According to DFT (LDA), ZnCoO2 [P3m1] (remark: not the ground state) has a formation energy from the elements of -1.21 eV atom⁻¹.

According to DFT (r2SCAN), ZrSi4GeN8 [I-4] ((001)-plane biaxial strain: -0.8%) has a strain along the (001) plane normal of 1.341 %.

According to PW91, ordered ZrSi0.5Ge0.5 [Pmmm] has an atomic volume of 19.0 Å^3/atom.

According to DFT (LDA), SnFe4Ti2C [P4/mmm] (at p = 2.5 GPa) has a calculated bandgap of 0.00 eV.

According to DFT-PBEsol, HTaO3 [R-3c] has an ω_max(Γ) of the simulation cell of 1260 cm-1.

At the DFT-PBEsol level, Co2RhTa [P4/mmm] shows a ρ_0λ within the basal plane of 9.864 10⁻¹⁶ Ω m² and a ρλ product along [001] of 9.161 10⁻¹⁶ Ω m².

According to DFT (LDA), WZr2SnSe8 [P3m1] (remark: doubtful: it includes the strain energy of another functional's geometry) has a formation energy from the elements of -0.77 eV atom⁻¹.

At the DFT-PBEsol level, ordered TaAs0.5P0.5 [Imm2] shows a N(E) within ~0.2 eV of E_F of 0.135 states/eV per atom, a G_H of 113.4 GPa, a polycrystalline Young's modulus (Hill) of 287.3 GPa, a Poisson's ratio from the Hill-averaged bulk and shear moduli of 0.267, a polycrystalline longitudinal sound velocity of 5.463 km/s and a transverse wave speed c_T in a polycrystalline solid of 3.082 km/s.

According to DFT (r2SCAN), Lu3AsSe3 [R3m] has an effective mass of electrons of 0.55 m0.

According to PET-OMAD-S+D3(BJ) (machine-learned potential), ZnBaAsF [P4/nmm] has an atomic volume of 20.0 Å^3/atom.

According to DFT-PBE, gray Se (remark: doubtful) has a lattice parameter a of 4.453 Å. As measured, it has a = 4.366, c = 4.954 Å (γ, A8, 298 K).

According to DFT (LDA), InF3 [Pm-3m] (-3% biaxial strain in the (110) plane, other dimensions held) (remark: doubtful; without LO-TO splitting) has a highest phonon wavenumber at q = 0 (without LO–TO splitting) of 700 cm-1.

According to GW (G₀W₀@PBE), alpha-Li2O ((111)-plane biaxial strain: +2%) has a calculated bandgap of 7.19 eV. Experiment gives unstrained Li2O (Fm-3m) a band gap of 8.0 eV (single crystal).

At the MACE-MPA-0 (machine-learned potential) level, Ti3NbO8 [C222] ((001)-plane biaxial strain: -0.5%) shows an atomic volume of 12.3 Å^3/atom.

According to DFT-PBEsol, corundum-type Ti2O3 has an atomic volume of 10.2 Å^3/atom. When Ti2O3 (R-3c) is measured, the volume is 10.44 Å³/atom (diffraction).

According to DFT-PBE, Ca4AsBiO [I4mm] has a lattice parameter a of 4.638 Å, a c-axis length of 16.46 Å, a density ρ of 4.318 g/cm³ and an average nearest-neighbor distance of 2.637 Å.

At the DFT (r2SCAN) level, NiNaKF4 [Fmm2] shows an atomic volume of 13.8 Å^3/atom.

According to DFT-PBE, GdZnPO [R-3m] has a total magnetic moment per atom of 1.75 μB per atom.

According to rev-vdW-DF2, H2TeO4 [P212121] ((001)-plane biaxial strain: -1.5%) has a strain energy E_s of 1.056 meV atom⁻¹ and a half-trace of the in-plane stress tensor (compression negative) of -0.695 GPa.

According to rSCAN, Ni2HfSi2 [I4/mmm] has a N(E) within ~0.2 eV of E_F of 0.494 states/eV per atom.

According to DFT (r2SCAN), a freestanding sheet of MoTiSe2Te2 has a N(E) within ~0.2 eV of E_F of 0.547 states/eV per atom.

At the DFT-PBEsol level, ordered Sn0.2Si0.8C [Imm2] ((001)-plane biaxial strain: +1%) (remark: doubtful) shows a static relative permittivity of 11.4.

At the DFT-PBE level, a sheet of TiSeTe shows an ionisation energy of 5.31 eV.

According to DFT-PBE, Mo3Hf2C5 [R-3m] has a calculated bandgap of 0.00 eV.